Q: What does Meep, on r²SCAN+U with the gap of HSE06 give for CaNi2O3(O2) (space group Pmmn)?
A: The polarization extinction ratio (PER) of the wire grid at 365 nm is 8.0 dB and the WGP transmission T (λ = 365 nm) is 74 %.

Task: estimate the r2SCAN result for Bi6PoO12 (space group R-3).
Answer: shear modulus μ 28 GPa and E 74 GPa

Q: What does r2SCAN give for a (001)-oriented surface of niobium(IV) oxide (NbO₂) (space group I4₁/amd, No. 141)?
A: The vacuum work function is 3.32 eV.

Q: What does Boltzmann equation in r²SCAN+rVV10, with K's mass set to 132.9 give for the cesium potassium tin phosphide Cs₃K₂SnP₃ (space group P2₁/c, No. 14) (temperature: 300, mass of: K, mass: 132.9)?
A: The Tr(κph)/3 at T = 300 K from the phonon Boltzmann equation at the r2SCAN level, with one atomic species assigned a different mass is 0.43 W/m-K, the largest eigenvalue of κ_lat (r2SCAN, phonon BTE, T = 300 K, one element's mass altered) is 0.45 W/m-K, the κ_lat along the lowest-conductivity axis (T = 300 K, BTE, r²SCAN, mass of one atomic species changed) is 0.41 W/m-K, the ratio of κph along the most conductive direction to that along the least conductive at 300 K with one element assigned a different mass (Boltzmann transport, r²SCAN meta-GGA) is 1.10, the κ_lat (avg., isotopically pure, 300 K, r2SCAN-BTE, mass of one element modified) is 0.43 W/m-K and the average frequency-normalised phonon broadening at 300 K from Boltzmann transport in r2SCAN with a modified mass for one element is 3.15 %.

Q: What does harmonic phonons in HSE06 (as a correction to r²SCAN's) give for aluminum orthoarsenate (AlAsO₄) (space group I4̄, No. 82)?
A: The ⟨ωph⟩ (HSE06) is 471 cm-1, the ZPE (HSE06) is 87.5 meV per atom, the lowest HSE06 phonon frequency among modes that double the primitive cell (negative if imaginary) is 34 cm-1 and the highest phonon wavenumber from the HSE06 hybrid functional is 1057 cm-1.

Task: estimate the r2SCAN result for the beryllium hafnium oxide BeHfO₃ (space group R3̄c, No. 167).
Answer: mean atomic volume 10.4 Å³/atom

Task: estimate the r2SCAN result for the molybdenum manganese boride Mo₂MnB₂ (space group P4/mbm, No. 127).
Answer: theoretical band gap 0.00 eV

Task: estimate the r2SCAN result for the barium lanthanum cobalt sulfide BaLa₂CoS₅ (space group I4/mcm, No. 140).
Answer: mean atomic volume 24.1 Å³/atom
Experimentally, BaLa2CoS5 (I4/mcm) has a volume of 23.61 Å³/atom (diffraction).

Task: estimate the r²SCAN+rVV10 result for Ga₃AsS₃ (space group Pmn2₁, No. 31).
Answer: theoretical Eg (direct) 1.56 eV

Q: What does HSE06+D3 give for (NF₃)(CF₄) (space group Pc, No. 7)?
A: The ΔEf is -1.34 eV/atom.

Task: estimate the r2SCAN result for Sc₃ZrC₃O (space group R3̄m, No. 166).
Answer: magnetic moment 0.00 μ_B/atom

Q: What does r2SCAN give for WO3 (space group R-3c)?
A: The density ρ is 7.37 g/cc, the energy above the lowest-energy combination of other phases is 40 meV per atom and the atomization energy per atom is 6.40 eV/atom.
When WO3 (P21/c) is measured, the cohesive energy is 2439.8 kJ/mol (standard enthalpy of atomisation at 298 K). When WO3 (monoclinic, P21/c) is measured, the density is 7.2 g/cm³.

Task: estimate the r2SCAN result for the W-Os compound WOs₃ (space group P6₃/mmc, No. 194).
Answer: density ρ 21.68 g/cc, energy above the lowest-energy combination of other phases -4 meV per atom, atomization energy per atom 8.13 eV/atom and electronic density of states at the Fermi level N(EF) 0.79 per eV per atom

Task: estimate the r2SCAN result for the Mn-Ni-Bi compound Mn₅Ni₂Bi₄ (space group F4̄3m, No. 216).
Answer: mean atomic volume 20.3 Å³/atom

Task: estimate the PBEsol result for germanium ditelluride (GeTe₂) (space group P3̄m1, No. 164).
Answer: shear modulus μ 11 GPa and E 31 GPa

Q: What does r²SCAN+rVV10 give for ordered Cd₀.₈₇₅Zn₀.₁₂₅Te (space group F4̄3m, No. 216)?
A: The magnetic moment is 0.00 μ_B/atom.

Q: What does r2SCAN give for the lanthanum copper bismuth antimonide La₃Cu₃BiSb₃ (space group R3c, No. 161)?
A: The mean atomic volume is 24.5 Å³/atom.

Task: estimate the r2SCAN result for a (001)-oriented SnBrF surface (space group P2₁2₁2₁, No. 19).
Answer: surface energy 0.06 J/m^2

Q: What does r²SCAN+U give for the manganese chromium vanadium oxide MnCrVO₆ (space group P2₁, No. 4)?
A: The density ρ is 4.84 g/cc and the energy above the lowest-energy combination of other phases is 44 meV per atom.

Q: What does r2SCAN give for Sc₂PdB₃C₃Bi (space group P3, No. 143)?
A: The shear modulus μ is 67 GPa and the E is 168 GPa.

Task: estimate the RPBE result for the Na-Sr-Mg compound NaSrMg (space group P3m1, No. 156) (compare: mixture).
Answer: V_RPBE 38.00 Å³/atom and ΔEf (RPBE) -0.020 eV/atom

Q: What does rev-vdW-DF2 give for Y₂Sb₂B₃N₃Te₆ (space group P3, No. 143)?
A: The mean atomic volume is 25.1 Å³/atom.

Task: estimate the r²SCAN's bands fitted to HSE06's (with spin-orbit coupling) result for the mercury telluride HgTe₆ (space group C2, No. 5).
Answer: input bandgap (HSE06+SOC) 0.83 eV

Task: estimate the r²SCAN+rVV10 result for MoTeSe (space group Pnnm).
Answer: theoretical band gap 0.88 eV

Q: What does AMSET without the carriers' screening of phonons (r²SCAN's bands fitted to HSE06's, with spin-orbit coupling) give for the thorium rhodium antimonide ThRhSb (space group F4̄3m, No. 216) (temperature: 900, bands: hse06, carriers: holes, doping: 19)?
A: The AMSET thermopower at 900 K for 10¹⁹ cm⁻³ hole doping is 495 uV/K, the maximum p-type power factor at 900 K from AMSET is 71.3 μW/(cm K²), the p-type PF_max (AMSET, best axis, 900 K) is 71.3 μW/(cm K²), the p-type power factor anisotropy at 900 K (AMSET, best-axis peak over worst-axis value at the same doping) is 1.0 and the peak p-type ZT at 900 K with an assumed lattice thermal conductivity is 1.96.

Task: estimate the r2SCAN result for Zn2PtO4 (space group P4122).
Answer: ΔEf -1.23 eV/atom

Task: estimate the r²SCAN+rVV10 result for the platinum telluride Pt₂Te₁₃ (space group P2₁/m, No. 11).
Answer: density ρ 7.09 g/cc, energy above the lowest-energy combination of other phases 103 meV per atom, atomization energy per atom 3.02 eV/atom and electronic density of states at the Fermi level N(EF) 0.38 per eV per atom

Task: estimate the r2SCAN result for the Lu-Rh-Au compound Lu₅RhAu₉ (space group I4mm, No. 107).
Answer: shear modulus μ 43 GPa and E 116 GPa

Task: estimate the r2SCAN result for the iron ruthenium phosphide FeRuP₈ (space group P1̄, No. 2).
Answer: shear modulus μ 95 GPa and E 232 GPa

Q: What does r2SCAN give for chalcopyrite BeCN₂ (space group I4̄2d, No. 122)?
A: The bulk modulus B is 332 GPa.

Task: estimate the r2SCAN result for C15 MgCu₂.
Answer: mean atomic volume 14.0 Å³/atom
Experimentally, it has a volume of 14.42 Å³/atom (diffraction).

Q: What does HSE06 give for the barium nickel oxide Ba₃NiO₄ (space group I4/mmm, No. 139)?
A: The theoretical Eg (direct) is 3.66 eV and the theoretical band gap in the presence of spin-orbit coupling is 3.49 eV.